Calculated properties

With r2SCAN+rVV10, we obtain for InNbRuS5 (space group Pm) a calculated Eg^dir of 0.64 eV.
Calculations on TiCrGe (space group P-62m) with r²SCAN yield a magnetic moment of 0.6 μ_B/atom.
Calculations on CmCr2Si2C (space group P4/mmm) with r²SCAN yield a calculated energy band gap of 0.0 eV.
Calculations on LaFe3O6 (space group C2) with HSE yield a calculated energy band gap of 3.1 eV.
With HSE, we obtain for BaReO3 (space group P6_3/mmc) a calculated energy band gap of 2.3 eV.
With r²SCAN, we obtain for Zr2RuO6 (space group Pca2_1) a mass per unit volume of 6.12 g cm⁻³, a formation energy ΔEcp relative to the most competing phases of 85 meV/atom and a cohesive energy of 6.67 eV/atom.
Calculations on BiNbO3 (space group P2_1) with r2SCAN+rVV10 yield an E_form of -2.3 eV/atom.
With r²SCAN, we obtain for TiNbNi2 (space group P-3m1) a volume of 14 Å3/atom.
Calculations on GdSc3O6 (space group Pc) with r²SCAN yield a calculated Eg^dir of 3.28 eV.
Calculations on YMn3Ni2 (space group P6/mmm) with r²SCAN yield a K0 of 97 GPa.
Calculations on melilite-type Y2Be2SiO7 (211) with r²SCAN yield a surface energy σ of 1.7 J m-2.
Calculations on Sc2BiS (space group R-3m) with r²SCAN yield a calculated energy band gap of 0.0 eV.
With r2SCAN+rVV10, we obtain for GaSn3As5 (space group P-4) a volume of 26 Å3/atom.
With r²SCAN, we obtain for CaNdNi6 (space group R-3m) (remark: 4f moments left out; the magnetic order is undecided) a magnetic moment of 0.2 μ_B/atom.
Calculations on NaTh2B3N6 (space group P-1) with r2SCAN+rVV10 yield a volume of 12 Å3/atom.
With HSE06+D3, we obtain for As2O3 (diarsenic trioxide) (space group P-42_1c) a volume of 20 Å3/atom. Experimentally, As2O3 (P21/c) has a volume of 16.56 Å³/atom (diffraction).